Calculated properties

With r²SCAN, we obtain for NiZnGa<sub>2</sub> (Cmcm) an average interband dielectric loss factor ε″ over the 800–2500 nm band of 31.

With r²SCAN, we obtain for Zr<sub>3</sub>Rh<sub>2</sub>Pd (Cmmm) a d<sub>NN</sub>(Zr–Rh) of 2.80 Å and a d<sub>NN</sub>(Zr–Pd) of 2.86 Å.

Calculations on Na<sub>2</sub>PuS<sub>3</sub> (C2/m) with r²SCAN yield a per-atom electron population of the occupied Pu(6d) states of 2.4, a per-atom electron population of the occupied Pu(5f) states of 5.0, a mean energy of the filled plutonium 5f states measured from the valence band edge of -1.35 eV, a per-atom electron population of the occupied S(3p) states of 4.7 and a mean energy of the filled sulfur 3p states measured from the valence band edge of -1.91 eV.

Experiment gives Cs2SiSe4 (C2/m) a volume of 35.12 Å³/atom (298 K, diffraction). Calculations on Cs<sub>2</sub>SiSe<sub>4</sub> (C2/m) with r2SCAN+rVV10 yield an atomic volume of 35 A^3/atom.